First-principles data

## CuNi (space group Pm-3m, #221)
PBE results
a: 2.833 Å
ρ: 8.931 g/cm³
mean nearest-neighbour distance: 2.453 Å
shortest nearest-neighbor distance: 2.453 Å

## Sn2Ge3Si7 (space group P3m1, #156)
r²SCAN results
a: 3.993 Å
lattice parameter c: 19.92 Å

## D019 AlTi3, zinc on the aluminum site, 1 in 6
PBEsol results
a: 5.672 Å
lattice parameter c: 4.609 Å
average distance from the impurity site to the 12 nearest atoms: 2.825 Å
relative change in volume per atom: -0.473 %

## WVS4 (space group P-6m2, #187)
PBE+D3(BJ) results
a: 3.146 Å
lattice parameter c: 11.84 Å

## FePd (space group R-3m), Mn substituting for Fe, 1 in 16
PBEsol results
a: 2.677 Å
lattice parameter c: 12.86 Å
average distance from the impurity site to the 12 nearest atoms: 2.689 Å
relative change in volume per atom: 0.497 %

## ordered Al0.5In0.5P0.25As0.5Sb0.25 (space group Pmm2, #25), selenium on the arsenic site, 25% Se
PBE results
a: 4.259 Å
cell parameter along the b axis: 8.608 Å
lattice parameter c: 6.038 Å
average distance from the impurity site to the 4 nearest atoms: 2.698 Å
relative change in volume per atom: 2.084 %

## Pt2KSe3 (space group R-3m, #166), gold on the platinum site (6-fold site), 1 in 8
PBE results
a: 7.601 Å
lattice parameter c: 19.44 Å
average distance from the impurity site to the 6 nearest atoms: 2.665 Å
relative change in volume per atom: 0.541 %

## ordered Ge0.125Si0.875 (space group R3m, #160), antimony on the germanium site, 1 in 4
PBEsol results
a: 3.881 Å
average distance from the impurity site to the 4 nearest atoms: 2.558 Å
relative change in volume per atom: 1.117 %

## In3Ga2AlP6 (space group P1), Sn substituting for In (site 1 of 2), 1 in 9
PBEsol results
a: 5.670 Å
cell parameter along the b axis: 6.993 Å
lattice parameter c: 8.043 Å
average distance from the impurity site to the 4 nearest atoms: 2.549 Å
relative change in volume per atom: 0.654 %

## SrSO3 (space group P21/m), Se substituting for S, 1 in 6
PBEsol results
a: 4.413 Å
cell parameter along the b axis: 5.279 Å
lattice parameter c: 6.304 Å
average distance from the impurity site to the 3 nearest atoms: 1.709 Å
relative change in volume per atom: 1.414 %

## Ni3TeO6 (space group R3, #146)
r²SCAN results
remark: not the ground state
a: 5.105 Å
lattice parameter c: 13.75 Å
measured: a = 5.103, c = 13.755 Å (diffraction)

## BiAl3O6 (space group R3), Sn substituting for Bi, 1 in 4
PBE results
a: 5.127 Å
lattice parameter c: 13.55 Å
average distance from the impurity site to the 6 nearest atoms: 2.300 Å
relative change in volume per atom: -0.703 %